Simulation summary

| crystal | space group | system | method | result | expt. |
|---|---|---|---|---|---|
| cubic GaH8Na6 | #225 | - | GGA-PBEsol | B0 23 GPa | - |
| orthorhombic BClF6 | #38 | - | r2SCAN+rVV10 | formation energy per atom -1.87 eV atom⁻¹ | BClF6 (phase not stated): formation enthalpy -333.3 kcal/mol (298 K) |
| orthorhombic Fe4RuSi5 | #51 | - | GGA-PBEsol | B0 261 GPa | - |
| trigonal Ga4Se5Zn | #164 | - | an independent-particle absorption spectrum (r2SCAN, shifted to HSE06's gap) | calculated energy of the absorption threshold above the fundamental gap 0.30 eV; optical birefringence at 589 nm 0.033; 589 nm refractive index 2.89 | - |
| trigonal MoO18Sr6V5 | #164 | wavelength: 633, thickness: 10 | r2SCAN meta-GGA | redness (a*) 8; yellowness (b*) -20; CIELAB chroma C*ab 22; flat-surface absorptance averaged over the solar spectrum 61 %; visible light transmission (VLT) at 10 nm film thickness 94 %; mean absorption cross section per unit volume of a small sphere in water at wavelengths from 400 to 700 nm 6.1 μm² per μm³ | - |
| Cu3Zn2Ga | P4/mmm | - | r2SCAN meta-GGA | rms Fermi velocity 12.94 10⁵ m/s; plasma frequency along the a axis 8.79 eV; intraband plasma frequency for b-axis polarisation 8.79 eV; plasma frequency along the c axis 8.12 eV | - |
| tetragonal Al3Re4 | #139 | - | r2SCAN meta-GGA | modulus of rigidity 153 GPa; tensile modulus 382 GPa | - |
| rhombohedral Ni5O8 | #166 | temperature: 300 | r2SCAN+U | r2SCAN+U BTE 4ph share of heat-carrying phonon scattering at T = 300 K 2.9 %; phonon mean free path at 50% cumulative lattice thermal conductivity at 300 K (BTE, r2SCAN+U) 79.1 nm; enhancement of lattice thermal conductivity by isotopic purification at 300 K (r2SCAN+U) 3.7 % | - |
| BaMn2As2 | I4/mmm | - | r2SCAN meta-GGA | largest local moment 3.94 μB; magnetisation μ0M 0.00 T; energy gain of the FM state over the most stable alternative spin configuration -441 meV per magnetic atom | ordered moment 3.88 μB (tetragonal ThCr2Si2-type, for Mn, 10 K, neutron powder diffraction) |
| orthorhombic AlAsBeTe | #31 | - | DD-r2SCANH with spin-orbit coupling | calculated energy band gap 2.39 eV | - |
| Li3Nd2(BO3)3 | P21/c | - | r2SCAN+rVV10 | mass density 4.66 g/cm3; formation energy with respect to competing phases -2 meV/atom | - |
| cubic IrNaSe2 | #227 | - | r2SCAN+rVV10 | B0 81 GPa | - |
| hexagonal DyHS | #187 | - | r2SCAN+rVV10 with independent particles and HSE06's gap | variation of the optical absorption onset with polarisation 1.05 eV; IPA optical dielectric constant 6.85; maximum theoretical power conversion efficiency (PCE) of a solar absorber layer 500 nm thick 3.1 %; α(589 nm) 0.00 per μm | - |
| orthorhombic FInO4PTl | #33 | temperature: 300 | Boltzmann equation in r2SCAN | mean relative phonon linewidth at 300 K (r2SCAN) 5.8 %; wave-like tunneling fraction of the lattice thermal conductivity at 300 K calculated with r2SCAN 74 % | - |
| Pd3Cu3Sn2 | P-6m2 | - | r2SCAN meta-GGA | magnetic moment 0.00 Bohr magnetons per atom | - |
| Re2BeB3 | P3m1 | - | r2SCAN meta-GGA | mass density 12.08 g/cm3; formation energy with respect to competing phases 188 meV/atom; E_coh 6.50 eV atom⁻¹; electronic DOS g(EF) 0.38 per eV per atom | - |
| monoclinic BaIr2Rh2Si4 | #12 | - | SCAN | magnetic moment 0.00 Bohr magnetons per atom | - |
| cubic As6Rh7Sc4 | #229 | - | r2SCAN meta-GGA | formation energy per atom -1.03 eV atom⁻¹ | - |
| rhombohedral AuO2Sc | #166 | - | r2SCAN meta-GGA | V/N 13.8 Å³/atom | - |
| tetragonal Ga2P4SnZn(114) surface | #82 | - | r2SCAN meta-GGA | γ_surf 1.00 J m-2 | - |
| Hg5CdS6 | P31m | (11-20) surface | r2SCAN meta-GGA | γ_surf 0.25 J m-2 | - |
| rhombohedral As5In7S3 | #160 | temperature: 300, grain: 50 | r2SCAN meta-GGA | κL,c(300 K) from DFT (r2SCAN) + phonon BTE 9.28 W/(m K) | - |
| triclinic Sb10SiZn11 | #1 | temperature: 600, bands: hse06, carriers: holes, doping: 19 | AMSET without the carriers' screening of phonons (r2SCAN's bands fitted to HSE06's, with spin-orbit coupling) | Fröhlich scattering fraction for holes in the impurity-free crystal at 600 K 90 %; Fröhlich scattering rate for holes in the pristine material at 600 K 24.5 per ps; p-type conductivity at p = 10¹⁹ cm⁻³ and 600 K (AMSET) 212 S/cm; S (AMSET, p = 10¹⁹ cm⁻³, T = 600 K) 320 μV K⁻¹ | - |
| TlPF6 | P63/mmc | - | r2SCAN+rVV10 | V/N 14.2 Å³/atom | TlPF6 (Pa-3): volume 15.64 Å³/atom (diffraction) |